Simulation summary

r2SCAN0 gives NiZnTi2O6 (R3) a calculated band gap of 5.50 eV.
DFT (r2SCAN) predicts that MoAlB MAB phase (at 5 gigapascals) has a DOS near E$_{F}$ (about ±0.2 eV) of 0.210 states/eV per atom.
PET-MAD-S 1.6 (machine-learned potential) predicts that La$_{8}$Te (P-62m) (applied [11-20]–[1-100] shear of +4.5%) has an E(ε) − E(0) of 2.566 meV atom⁻¹ and a shear stress τ of 0.544 GPa.
SCAN gives KSr2AsBr2 (P-6m2) an electron band mass of 0.28 m_e.
DFT (r2SCAN) gives TaW$_{4}$GeSi$_{9}$ (I4mm) a DOS near E$_{F}$ (about ±0.4 eV) of 0.172 states/eV per atom.
hybrid DFT (HSE06) predicts that ordered In$_{0.5}$Al$_{0.5}$P$_{0.5}$Sb$_{0.5}$ (Pmm2) (applied [010]–[100] shear of +3%) has a calculated smallest valence-to-conduction band gap at the same k-point of 0.732 eV.
rigid-ion Morse (force field) predicts that lithium chromium oxide (C2/m) (remark: doubtful: it relaxed to a cell whose proportions differ from the given one's by over 8%) has an atomic volume of 8.8 Å³ per atom. When LiCrO2 (R-3m) is measured, the volume is 8.76 Å³/atom (diffraction).
DFT-LDA gives TiZnGa$_{2}$ (P4/mmm) (uniaxially strained by +1.5% along [001], zero transverse strain) a DOS near E$_{F}$ (about ±0.2 eV) of 0.315 states/eV per atom and a ⟨v$_{F}$⟩ of 6.216 10⁵ m/s.
PET-OMat-S (machine-learned potential) gives TaWMo (Fmm2) (+3% uniaxial strain along [100]) an E(ε) − E(0) of 12.70 meV atom⁻¹ and an axial stress under uniaxial loading (tensile positive) of 8.105 GPa.
MACE-MPA-0 (machine-learned potential) predicts that CdMgSSe (P3m1) has an atomic volume of 26.7 Å³ per atom.
DFT (PBEsol) gives ordered MgSe$_{0.25}$Te$_{0.75}$ (P-4m2) (ε$_{biax}$ = +1.5% in the (100) plane, all other strains zero) a lowest optical phonon frequency at Γ (imaginary shown as negative) of 44.13 cm-1.
DFT-LDA gives ordered PbSe$_{0.25}$Te$_{0.75}$ (C2/m) an atomic volume of 31.6 Å³ per atom.
PET-MAD-S 1.6 (machine-learned potential) gives ordered In$_{0.5}$Ga$_{0.5}$N (P3m1) (at 2 gigapascals) a lowest optical phonon frequency at Γ (imaginary shown as negative) of 110.4 cm-1.
PET-OMat-S (machine-learned potential) predicts that PdCrO$_{2}$ (C2/m) (-1% isotropic strain within the (001) plane) (remark: doubtful) has an E(ε) − E(0) of 2.090 meV atom⁻¹ and an average in-plane stress (tensile positive) of -2.870 GPa.
PBE+U predicts that Zn$_{2}$CrMnF$_{10}$ (P2$_{1}$/c) has a lattice parameter a of 7.773 Å, a unit cell dimension b of 6.146 Å, a lattice parameter c of 8.572 Å and a conventional unit cell angle β of 116.3 degrees.
CHGNet 0.3.0 (machine-learned potential) predicts that NiAs-type NbS (P63/mmc) (+3% biaxial strain in the (0001) plane) (remark: without LO-TO splitting) has a highest phonon wavenumber at q = 0 (without LO–TO splitting) of 225 cm-1.
HSE06@PBE predicts that HfC (P63mc) has a calculated band gap of 1.56 eV.
PBE+U gives CdCr$_{2}$O$_{5}$ (Cmcm) a net magnetization of 0.50 μ_B/atom.
PET-OMat-S (machine-learned potential) gives Ni3Pd3Sn2 (Pmm2) a shear modulus (VRH average) of 42.03 GPa, a modulus of elasticity (Hill average) of 115.4 GPa, a Voigt-Reuss-Hill Poisson ratio ν$_{VRH}$ of 0.373, an aggregate compressional wave velocity V$_{P}$ of 4.502 km s⁻¹, a v$_{t}$ (polycrystal) of 2.025 km s⁻¹ and an elastic Debye temperature θ$_{D}$ of 276.7 K.
PET-MAD-S 1.6 (machine-learned potential) predicts that tantalum pentoxide (Cmmm) (-1.2% isotropic strain within the (010) plane) has an atomic volume of 13.6 Å³ per atom. As measured, unstrained Ta2O5 (Pmmm) has a volume of 12.73 Å³/atom (diffraction).
MACE-MPA-0 (machine-learned potential) gives LiInHf$_{2}$O$_{6}$ (R3) (-2% uniaxial strain parallel to [0001]) an E(ε) − E(0) of 2.358 meV atom⁻¹ and an axial stress under uniaxial loading (tensile positive) of -3.014 GPa.
DFT-LDA predicts that ZrAgZnC$_{2}$ (I-4m2) (at 6 gigapascals) has an atomic volume of 17.2 Å³ per atom.
optB86b-vdW gives Ti$_{3}$Hf$_{2}$C$_{2}$N$_{3}$ (I4/mmm) (+0.8% isotropic strain within the (001) plane) an atomic volume of 10.9 Å³ per atom.
DFT (PBE) gives copper gallium sulfide (P4/mmm) a formation enthalpy of -0.32 eV atom⁻¹.
SevenNet-0 (machine-learned potential) gives ordered GeHf$_{0.5}$Zr$_{0.5}$O$_{3}$ (P4/mmm) an atomic volume of 13.9 Å³ per atom.
DFT (PBEsol) gives anti-CdI2-type Ti2O (P-3m1) (at 4 GPa) a DOS near E$_{F}$ (about ±0.2 eV) of 0.353 states/eV per atom, a ⟨v$_{F}$⟩ of 3.729 10⁵ m/s, a ħω_p (directional average) of 3.674 eV, a bare in-plane plasma frequency ω$_{p}$,ab of 3.005 eV, a Drude plasma energy ħω_p along the c axis of 4.737 eV and a mean ρ$_{0}$ × λ over crystal directions of 16.09 10⁻¹⁶ Ω m².
DFT (PBE) gives YScGaN3 (P3m1) a harmonic mean of the directional hole effective masses of 0.639 m_e.
DFT (PBE) gives CsLaAl$_{2}$Ge$_{2}$ (Pmm2) (-1.2% isotropic strain within the (001) plane) a lattice parameter a of 4.301 Å, a unit cell dimension b of 4.960 Å, a lattice parameter c of 7.757 Å, a mass density of 4.726 g/cm³, a mean nearest-neighbour distance of 2.813 Å and a shortest Al–neighbor distance in the first coordination shell of 2.442 Å.
DFT-LDA predicts that PbSiGe2 (R3m) has a formation enthalpy of 0.19 eV atom⁻¹.
PBE+U predicts that Ag$_{2}$FeF$_{4}$ (P4$_{1}$22) has a formation enthalpy of -1.77 eV atom⁻¹.
AM05 gives W$_{2}$MoGe$_{2}$Si$_{4}$ (Cm) (-4.5% uniaxial strain parallel to [010]) a DOS near E$_{F}$ (about ±0.2 eV) of 0.199 states/eV per atom.
DFT-LDA gives a sheet of Bi2Sb2Te3Se3 (+0.8% biaxial strain in its plane) an electron affinity (EA) of 5.06 eV.